First-principles data

1. cubic SrTiO3 (Pm-3m), Fe substituting for Ti, 1 in 8: DFT-PBE calculated gap between the highest occupied and lowest unoccupied levels 0.000 eV
2. K4BePAs (R3m), neutral Be-on-P antisite, 28-atom cell: DFT-PBE avg. 1NN radial relaxation around the defect (+ outward, − inward) 0.099 Å, maximum change in position of a host atom 0.110 Å
3. ordered Cd$_{0.2}$Zn$_{0.8}$Se (I$\bar{4}$m2), (100) surface plane, film thickness 8.1 Å: DFT-PBEsol IP 5.61 eV
4. ordered Sb$_2$Se$_{0.5}$Te$_{2.5}$ (P2/m), free-standing 2D crystal, 3-layer stack: RPBE+D3 IP 4.43 eV
5. anti-CdI2-type Ta$_2$C: DFT-PBEsol near-Fermi-level density of states (DOS, window half-width ≈ 0.2 eV) 0.234 states/eV per atom
6. Hf$_2$Ti$_7$ (Amm2), (010) surface plane, film thickness 13.6 Å: DFT-PBE (remark: doubtful: it includes the strain energy of another functional's geometry) surface formation energy 2.13 J/m2
7. ordered Mg$_{0.25}$Zn$_{0.75}$O (P3m1), (11$\bar{2}$0) surface plane, film thickness 4.8 Å: rigid-ion Morse (force field) surface formation energy 1.27 J/m2
8. MgZnSe2 (P3m1), (11-20) surface, 8.3 Å film: PBE+D3 IP 6.05 eV
9. Mn$_3$Sn (P6$_3$/mmc), (0001) surface plane, film thickness 4.2 Å: DFT (r2SCAN) (remark: doubtful) work function 4.25 eV
10. WGeSi (I4mm): DFT (LDA) near-Fermi-level density of states (DOS, window half-width ≈ 0.2 eV) 0.162 states/eV per atom, mean Fermi speed 4.908 10⁵ m/s
11. NiAs-type NiTe (P6$_3$/mmc), (10$\bar{1}$0) surface plane, film thickness 13.8 Å: DFT-PBEsol mean nearest-neighbor separation 2.575 Å, slab thickness between the outermost nuclei 12.42 Å, minimum distance between any two atoms 2.525 Å
12. PbTi4P6O24 (R-3), neutral Ti vacancy (site 2 of 2), 35-atom cell: LAK total spin moment per cell 4 Bohr magnetons, largest on-site spin moment 0.582 Bohr magnetons
13. δ′-Ti$_2$N, (110) surface plane, film thickness 4.4 Å: DFT-PBE work function 3.15 eV
14. ordered Si$_{0.5}$Ge$_{0.5}$ (C2/c), (001) surface plane, H-terminated 5.6 Å slab: DFT-PBEsol calculated direct band gap 2.085 eV
15. HfS2 (I-42d), (110) surface, 7.8 Å film: DFT (r2SCAN) (remark: doubtful: the cells may differ in a second way, such as a distortion that only some of them made, so their differences needn't come from the stated change) IP 6.94 eV
16. HgTiO$_2$Cl$_2$, free-standing 2D crystal: hybrid DFT (HSE06) (remark: doubtful) CBM depth below vacuum 5.38 eV
17. Ta2WMoP4 (No. 38): DFT (r2SCAN) cell length a 3.275 Å, unit-cell edge length b 6.488 Å, lattice parameter c 11.36 Å
18. HfSiO$_4$ (Cmmm), (010) surface plane, film thickness 6.5 Å: DFT-PBE IP 7.58 eV
19. TaAsCl (P$\bar{6}$m2), substitutional S on the Cl site, 1 in every 8 substituted: PET-OMat-S (machine-learned potential) (remark: doubtful: it includes the strain energy of another functional's geometry) substitution energy -0.78 eV
20. α-GeSe, free-standing 2D crystal, 3-layer stack: DFT (LDA) CBM depth below vacuum 3.85 eV [measured: GeSe (Pnma): electron affinity 4.27 eV (ionisation energy less the band gap)]
21. ε-FeSi (P213), (001) surface, 8.9 Å film: SCAN (remark: doubtful) work function 4.64 eV
22. rock-salt ScN, (001) surface plane, film thickness 13.6 Å: DFT-PBE surface formation energy 1.18 J/m2
23. Li$_3$PSe$_4$ (I$\bar{4}$2m), substitutional Pb on the Li site (site 2 of 2), 1 in every 12 substituted: DFT (r2SCAN) (remark: doubtful: it includes the strain energy of another functional's geometry) substitution energy 3.13 eV
24. In$_8$Al$_4$P$_{10}$SbAs (Cm): PET-OMat-S+D3(BJ) (machine-learned potential) ΔH$_f$ -0.27 eV atom⁻¹